{"compound": "Ga8N5P3", "space_group": "P3m1", "system": "-1.5% biaxial strain in the (0001) plane", "method": "DFT (PBEsol)", "theoretical VBM–CBM gap [eV]": 0.00}
{"compound": "Sn5SiGe6", "space_group": "P31m", "method": "DFT (PBEsol)", "theoretical VBM–CBM gap [eV]": 0.00}
{"compound": "GaNbO4 (gallium orthoniobate)", "space_group": "C2/m", "system": "+0.75% biaxial strain in the (010) plane", "method": "PET-OMat-S (machine-learned potential)", "mean atomic volume [Å³/atom]": 13.2, "expt.": "unstrained GaNbO4 (C2): volume = 12.59 Å³/atom (diffraction)"}
{"compound": "gamma-copper monoiodide", "space_group": "F-43m", "method": "DFT (PBEsol)", "effective mass of electrons [m₀]": 0.14, "expt.": "electron mass = 0.3 m_e (quoted handbook value)"}
{"compound": "ordered Ti0.5Hf0.5S2", "space_group": "P3m1", "method": "rVV10", "remark": "doubtful: it includes the strain energy of another functional's geometry", "E_form [eV per atom]": -1.54}
{"compound": "wurtzite gallium monoarsenide", "space_group": "P6_3mc", "system": "-2.4% biaxial strain in the (0001) plane", "method": "DFT (PBE)", "strain along the (0001) plane normal [%]": 0.867}
{"compound": "InB2AlN4", "space_group": "P-4m2", "method": "DFT (PBEsol)", "lowest zone-center optical phonon frequency (negative if imaginary) [1/cm]": 132.5}
{"compound": "HfSc2SrO6", "space_group": "Imm2", "system": "+0.75% biaxial strain in the (001) plane", "method": "DFT (PBEsol)", "mean atomic volume [Å³/atom]": 12.6}
{"compound": "TaBiCa2O6", "space_group": "P4/mmm", "method": "DFT (PBE)", "mean atomic volume [Å³/atom]": 15.2}
{"compound": "Bi3Ca", "space_group": "Pm-3m", "method": "DFT (PBEsol)", "remark": "doubtful", "density of states within about 0.2 eV of the Fermi energy [states/eV per atom]": 0.450, "average Fermi velocity [10⁵ m/s]": 9.781}
{"compound": "Sn2GeSi5", "space_group": "Cm", "method": "LAK", "remark": "doubtful: the gap is so narrow that the bands may be inverted", "directionally averaged hole effective mass (harmonic mean) [m₀]": 0.195}
{"compound": "Cd4SeSTe2", "space_group": "Pm", "method": "PET-OMat-S (machine-learned potential)", "compression modulus [GPa]": 40}